Calculated properties

When SnPtIr5ScB [Imm2] is calculated with r2SCAN meta-GGA, the V/N is 14.6 Å^3/atom.

When Mn2Y2O3S2 [I4/mmm] is calculated with r2SCAN meta-GGA, the V/N is 15.5 Å^3/atom.

When SrBiCoSbO6 [Ama2] is calculated with r²SCAN+U, the V/N is 15.2 Å^3/atom.

When Y2MnCoSn2 [P21/m] is calculated with r2SCAN meta-GGA, the V/N is 22.0 Å^3/atom.

We ran r²SCAN+U on WO [P42/mmc] and found that its V/N is 13.1 Å^3/atom.

We ran r2SCAN meta-GGA on beryllium oxide [Pa-3] and found that its V/N is 6.8 Å^3/atom. In the lab, BeO (P63mc) shows a volume of 6.90 Å³/atom (diffraction).

We ran r²SCAN+U on ZrPd2CoO6 [P-1] and found that its V/N is 11.4 Å^3/atom.

When ZrAsTe [P4/nmm] (spin polarisation off) is calculated with r²SCAN+rVV10, the V/N is 24.0 Å^3/atom.

We ran r2SCAN meta-GGA on Cu3Mo [Fm-3m] and found that its V/N is 12.6 Å^3/atom.

When Ta4N [R-3m] is calculated with r2SCAN meta-GGA, the V/N is 15.5 Å^3/atom.

When Ti6K5Te12 [C2/m] is calculated with r²SCAN+rVV10, the V/N is 30.3 Å^3/atom.

When VRhOF4 [Pc] is calculated with r²SCAN+U, the V/N is 11.5 Å^3/atom.

We ran r2SCAN meta-GGA on Ti9Y11N20 [P3] (spin polarisation off) and found that its V/N is 12.8 Å^3/atom.

When Y2Ba3P4 [R32] is calculated with r2SCAN meta-GGA, the V/N is 32.9 Å^3/atom.

When SrAu5Al2As [Pmmn] is calculated with r2SCAN meta-GGA, the V/N is 19.6 Å^3/atom.

When OsTc5Re3Ge [Pm] is calculated with r2SCAN meta-GGA, the V/N is 14.3 Å^3/atom.

When Zn3CaO4 [Cm] is calculated with r2SCAN meta-GGA, the V/N is 13.1 Å^3/atom.

When IrTiSrO6 [P312] is calculated with r2SCAN meta-GGA, the V/N is 13.8 Å^3/atom.

We ran r²SCAN+U on Ni2Zn2O5 [Pc] and found that its V/N is 10.3 Å^3/atom.

We ran r2SCAN meta-GGA on InGe2As [I-42d] and found that its V/N is 26.1 Å^3/atom.

When LiGdHfO4 [Pnnm] is calculated with r2SCAN meta-GGA, the V/N is 12.6 Å^3/atom.

We ran r2SCAN meta-GGA on CrY2O6 [C2/c] and found that its V/N is 12.3 Å^3/atom.

When AlTi2C MAX phase [P6_3/mmc] is calculated with r2SCAN meta-GGA, the V/N is 13.8 Å^3/atom.

We ran r²SCAN+rVV10 on Co3TiS5 [Cm] and found that its V/N is 18.2 Å^3/atom.

We ran r2SCAN meta-GGA on manganese diantimonide [Pa-3] and found that its V/N is 24.3 Å^3/atom.

We ran r2SCAN meta-GGA on BaPdIn4 [Cmcm] and found that its V/N is 26.1 Å^3/atom.

When ZrZn2GeN4 [P2_1/c] is calculated with r2SCAN meta-GGA, the V/N is 12.8 Å^3/atom.

When MoNi2S5 [Pmn2_1] is calculated with r²SCAN+rVV10, the V/N is 16.1 Å^3/atom.

When Mn2Y2O5 [Pbam] is calculated with r²SCAN+U, the V/N is 12.6 Å^3/atom.

We ran HSEsol on Bi4Ni3Th3 [I-43d] and found that its V/N is 22.6 Å^3/atom.

We ran r2SCAN meta-GGA on SnGaCa2N3 [P-1] and found that its V/N is 15.2 Å^3/atom.

When V2Ga2S5 [P-3m1] is calculated with r2SCAN meta-GGA, the V/N is 19.7 Å^3/atom.